Computed values

monoclinic Br₅Ca₄Sb in C2/m / r²SCAN+rVV10 with independent particles and HSE06's gap, where absorption reaches 1 per μm (remark: by direct transitions alone, 0.05 eV above the indirect gap) / threshold energy hν for an absorption coefficient of 1 per micron: 2.06 eV
tetragonal Ga₂N₈Si₃Zn₃ in P4̄ / r²SCAN+rVV10 / formation energy from the elements: -0.9 eV per atom
tetragonal BeCl₂Te in I4̄m2, wavelength: 2480, thickness: 10 / r²SCAN+rVV10 / lowest plasma energy ħω_p over all polarisations: 0.00 eV / transparency bandwidth above the lowest plasmon energy: 3.17 eV / R(2480 nm): 76 % / −ε′/ε″ (2480 nm): 4.05 / CIE L*: 88 / a* (+ red, − green): 0.00
hexagonal ordered ZrTe₀.₅Se₀.₅ in P6̄m2 / optB86b-vdW / net magnetic moment μ: 0.0 μB/atom
SrOs2Si2 in I4/mmm / PBEsol / intrinsic resistivity at 300 K: 21 μΩ-cm
tetragonal strontium cadmium germanide (SrCd₃Ge) in I4mm / r²SCAN / volumetric mass density: 6.65 g cm⁻³ / signed distance to the hull of all other phases (positive above): -6 meV per atom / E_coh: 2.15 eV per atom / N(EF): 0.25 per eV per atom
trigonal N₂SeTh₂ in P3̄m1, temperature: 300 / Boltzmann equation in r²SCAN / isotropic average of the lattice thermal conductivity tensor at 300 K (Boltzmann transport, r2SCAN meta-GGA): 15.37 W/m·K / κ_lat along the lowest-conductivity axis (T = 300 K, r²SCAN): 7.96 W/m·K / maximum-to-minimum directional phonon thermal conductivity ratio at 300 K from the r²SCAN functional: 2.4 / mean phonon Γ/ω (r2SCAN, 300 K): 0.7 % / ratio of coherence conductivity κc to total lattice thermal conductivity κL at 300 K (BTE with the r2SCAN functional): 0.0 %
monoclinic NaHSO₄·H₂O in Cc / r²SCAN, of the electrons alone, at long wavelengths / refraction index: 1.463 / birefringence: 0.048 [lab value: refractive index = 1.47 (at 589 nm, greatest principal value, 298 K)]
B2 MgTl in Pm3̄m / r²SCAN+rVV10, from the optical spectrum / free-carrier plasma frequency ωp: 9.56 eV
orthorhombic Cl₆GePb₂ in P2₁2₁2₁ / r²SCAN+rVV10 / net magnetic moment μ: 0.0 μB/atom
D024 TiPd3 in P63/mmc / r²SCAN / volume: 15 Å³/atom [lab value: TiPd3 (Pm-3m): volume = 13.94 Å³/atom (diffraction)]
monoclinic F₂OSn₂ in C2/m / an optimally tuned hybrid with spin-orbit coupling / calculated bandgap: 4.0 eV
cubic molybdenum silicide (MoSi) in Pm3̄m / r²SCAN (remark: the magnetic order is undecided) / net magnetic moment μ: 0.1 μB/atom
trigonal barium strontium hydride (BaSrH₃) in P3m1 / r²SCAN / volume: 20 Å³/atom
hexagonal thallium vanadium oxide (Tl₃VO₄) in P6₃ / r²SCAN / conduction-band density of states effective mass: 2.92 m₀ / smallest principal value of the conduction-band effective mass tensor: 0.75 m₀ / electron effective mass in the heaviest direction: 1.07 m₀ / interband spacing to the next-higher band at the electron band edge: 0.31 eV / m*_DOS,h: 5.14 m₀ / lowest hole effective mass in any crystal direction: 0.77 m₀
CaNH in Pnma / r²SCAN / formation energy from the elements: -0.9 eV per atom